hexagonal Ta4Ti3 (space group P6/mmm, hexagonal)
functional: HSE06 hybrid DFT
remark: without LO-TO splitting
highest zone-center phonon frequency: 384 cm-1

HfPd2Cu (space group P4/mmm)
functional: PET-MAD-S 1.6 (machine-learned potential)
remark: without LO-TO splitting
highest zone-center phonon frequency: 197 cm-1

monoclinic BaMg2Si2O7 (space group C2/c, monoclinic)
functional: HSE06 hybrid DFT
remark: without LO-TO splitting
highest zone-center phonon frequency: 1052 cm-1

rhombohedral BaMgC2N4 (space group R-3m, rhombohedral)
functional: DFT (PBEsol)
remark: without LO-TO splitting
highest zone-center phonon frequency: 2204 cm-1

Nb6MgPd3 (space group Amm2)
functional: PET-OMat-S (machine-learned potential)
remark: without LO-TO splitting
highest zone-center phonon frequency: 298 cm-1

wurtzite cadmium sulfide, (10-10) plane strained biaxially by +2%
functional: DFT (PBEsol)
remark: without LO-TO splitting
highest zone-center phonon frequency: 287 cm-1
experiment: CdS (F-43m): highest zone-centre phonon = 246 cm⁻¹ (film, 4.1 nm, 100 K, in situ resonant Raman)

cubic CaLaAuCu (space group F-43m, cubic)
functional: DFT (PBEsol)
remark: without LO-TO splitting
highest zone-center phonon frequency: 177 cm-1

monoclinic Pd8Zn2Pb (space group C2/m, monoclinic)
functional: PET-OMat-S (machine-learned potential)
remark: without LO-TO splitting
highest zone-center phonon frequency: 201 cm-1

tetragonal Ba2ScN4 (space group I4/mmm, tetragonal)
functional: SevenNet-l3i5 (machine-learned potential)
remark: without LO-TO splitting
highest zone-center phonon frequency: 498 cm-1

orthorhombic Ti2Mn3Al (space group Cmmm, orthorhombic)
functional: PET-OMat-S (machine-learned potential)
remark: without LO-TO splitting
highest zone-center phonon frequency: 371 cm-1

tetragonal AlMnPd6 (space group P4/mmm, tetragonal)
functional: DFT (PBEsol)
remark: without LO-TO splitting
highest zone-center phonon frequency: 241 cm-1

orthorhombic Co2Cu4AgMg (space group Pmm2, orthorhombic)
functional: MACE-MPA-0 (machine-learned potential)
remark: without LO-TO splitting
highest zone-center phonon frequency: 269 cm-1